## Ga2GeTe [I-42d]
r²SCAN, without spin-orbit coupling, averaged at 300 K, over all directions results
⟨mh*⟩: 0.32 m0

## chalcopyrite CuBS2
QSGW results
calculated bandgap energy: 3.1 eV
observed: optical gap 3.61 eV (at an unstated temperature, by diffuse reflectance, on a powder)